Zn<sub>3</sub>Rh<sub>2</sub>Ni (P4/mmm) by r2SCAN => cell volume per atom 12.7 Å³ per atom
AgLiO (F-43m) by HSE06 (remark: doubtful: it includes the strain energy of another functional's geometry) => enthalpy of mixing ΔH<sub>mix</sub> from the Fm-3m end members Li<sub>2</sub>O and Ag<sub>2</sub>O 187.9 meV per atom
ZnIr<sub>2</sub>Ca<sub>2</sub>Si (P4mm) by PBEsol => compression modulus 64 GPa
ZnAgIn<sub>2</sub>Ba (I4mm) by HSE06 => lowest ω<sub>opt</sub>(Γ) (< 0 if imaginary) 71.24 cm⁻¹
Ga<sub>3</sub>BP<sub>4</sub> (P-4m2) by PET-OMAD-S (machine-learned potential) => compression modulus 97 GPa
RbKNaSb (F-43m) by MACE-MPA-0 (machine-learned potential) => cell volume per atom 34.5 Å³ per atom
Ag<sub>2</sub>LaSrSb<sub>2</sub> (P-3m1) by r2SCAN => cell volume per atom 27.9 Å³ per atom
Al<sub>5</sub>Ga<sub>2</sub>P<sub>4</sub>Sb<sub>3</sub> (R3m), under biaxial strain of +4.5% in the (11-20) plane, other dimensions fixed by r2SCAN+rVV10 => strain energy 48.04 meV per atom, average of the two in-plane principal stresses (tension taken as positive) 6.496 GPa
TiTaN (P4/nmm) by LDA => calculated band gap 0.00 eV
La<sub>2</sub>Cs<sub>2</sub>SSe<sub>3</sub> (P3m1) by HSE12 => calculated minimum direct band gap 3.650 eV
NaAg4Cl5 (I4/mmm) by HSE06 => lowest ω<sub>opt</sub>(Γ) (< 0 if imaginary) 25.01 cm⁻¹
A15 Fe by r2SCAN+rVV10 => magnetic moment per atom 2.67 μB/atom; vs measured: Fe (cubic): saturation moment per atom 2.22 μB (low temperature)
GaRuSc (Imma) by PET-OMat-S (machine-learned potential) => lowest ω<sub>opt</sub>(Γ) (< 0 if imaginary) 63.23 cm⁻¹
MgZr (P-3m1) by AM05 (remark: doubtful) => ⟨v<sub>F</sub>⟩ 3.113 10⁵ m/s
Ba4TeSe3 (R-3m) by RS-DDH+SOC => calculated band gap 2.62 eV
SnSi<sub>6</sub>C<sub>7</sub> (I-4m2) by PBEsol => C33 353.1 GPa, C44 203.5 GPa, ν<sub>H</sub> 0.189, theoretical Vickers hardness (H<sub>v</sub>, empirical model) 24.54 GPa, longitudinal sound speed in the polycrystalline material 10.31 km/s, shear sound speed (polycrystalline) 6.381 km/s
ZnMgSi<sub>2</sub>As<sub>4</sub> (I-4) by PET-OMat-S (machine-learned potential) => lowest ω<sub>opt</sub>(Γ) (< 0 if imaginary) 76.04 cm⁻¹
L11 CuPt (R-3m), at a pressure of 3 GPa by MEAM (force field) => cell volume per atom 13.6 Å³ per atom
alpha-V2O5 (Pmmn) by LDA (remark: doubtful: it relaxed to a cell whose proportions differ from the given one's by over 8%) => cell volume per atom 11.6 Å³ per atom; vs measured: volume 12.80 Å³/atom (292 K, diffraction)
LiSe8 (P-1) by HSE06+D3(BJ) (remark: without LO-TO splitting) => maximum zone-center phonon frequency (no LO-TO splitting) 398 cm⁻¹
Sc<sub>3</sub>LaS<sub>4</sub> (Pm-3m), -1.5% equibiaxial strain in (001) by r2SCAN => cell volume per atom 19.6 Å³ per atom
MnCoNiAl (F-43m) by PBEsol => θ<sub>D</sub> from elastic constants 522.3 K
SnCdZnMgSe<sub>4</sub> (I-4) by TASK => calculated band gap 2.16 eV
MgAgAsS<sub>4</sub> (I-4) by r2SCAN (remark: without LO-TO splitting) => maximum zone-center phonon frequency (no LO-TO splitting) 397 cm⁻¹